Calculated properties

WNbCN in Pmm2
functional: PBEsol
D(E) averaged from about 0.2 eV below to about 0.2 eV above E_F: 0.120 states/eV per atom

3R-WS2 in R3m, no. 160
functional: LDA
average volume per atom: 17.1 Å³/atom
experiment: volume = 17.74 Å³/atom (diffraction)

rock-salt LiH
functional: WC
calculated band gap: 2.81 eV

berndtite (SnS2) in P-3m1, no. 164, (0001)-plane biaxial strain: -2.4%
functional: r2SCAN+D3(BJ)
E_strain: 14.98 meV/atom
⟨σ_∥⟩ (tension positive): -4.362 GPa

ZrTiSr2Se6 in P4/mmm, no. 123
functional: PBEsol
D(E) averaged from about 0.2 eV below to about 0.2 eV above E_F: 0.264 states/eV per atom

MoZrSiN in R3m, no. 160, with the lattice vectors of ZrNbSiN
functional: PBE
D(E) averaged from about 0.2 eV below to about 0.2 eV above E_F: 0.773 states/eV per atom
mean Fermi velocity ⟨v_F⟩: 2.807 10⁵ m/s

Ga2AlN3 in Imm2, no. 44, (001)-plane biaxial strain: +1%
functional: rev-vdW-DF2
average volume per atom: 11.3 Å³/atom

WSnO5 in Cc, no. 9, [010] axis strained uniaxially by -3%
functional: PBEsol
remark: doubtful
reciprocal of the direction-averaged inverse hole effective mass: 5.159 m_e

Fe4C in Pm-3m, no. 221, with the lattice vectors of V4C
functional: LAK
D(E) averaged from about 0.2 eV below to about 0.2 eV above E_F: 0.649 states/eV per atom
spin polarization near the Fermi level: -72.65 %
largest atomic spin magnetic moment: 3.214 μ_B

ZnHgPb6Se8 in P2/m, no. 10, +2.4% biaxial strain in (001), no Poisson relaxation
functional: PBE
electron band mass: 0.20 m_e

AlRh2Ir in P4/mmm, no. 123
functional: PBE
remark: doubtful: it includes the strain energy of another functional's geometry
enthalpy of formation: -0.39 eV atom⁻¹

Pb2SeSO6 in Pm, no. 6
functional: PBEsol
length of lattice vector a: 4.495 Å
unit-cell edge length b: 5.408 Å
lattice constant c: 6.446 Å
calculated density: 6.869 g/cm^3
mean NN distance: 1.813 Å
interaxial angle β in the conventional cell: 106.5 °

GaIn2P3 in I-4m2, no. 119, (110)-plane biaxial strain: -3%
functional: PET-MAD-S 1.6 (machine-learned potential)
lowest zone-centre optic mode frequency (negative when imaginary): 64.88 cm⁻¹

Pt3Cd3Ga2 in Pmm2
functional: WC
remark: doubtful: it includes the strain energy of another functional's geometry
enthalpy of formation: -0.23 eV atom⁻¹

W2SSe3 in P3m1, no. 156
functional: GW (G₀W₀@PBE)
calculated E_g^dir: 1.776 eV

SiSn in P3m1, no. 156
functional: PET-MAD-S 1.6 (machine-learned potential)
shear modulus (VRH average): 30.81 GPa
aggregate Young's modulus Y (VRH): 78.34 GPa
elastic tensor component C11: 104.7 GPa
elastic tensor component C12: 39.21 GPa
elastic tensor component C13: 29.39 GPa
elastic tensor component C33: 109.1 GPa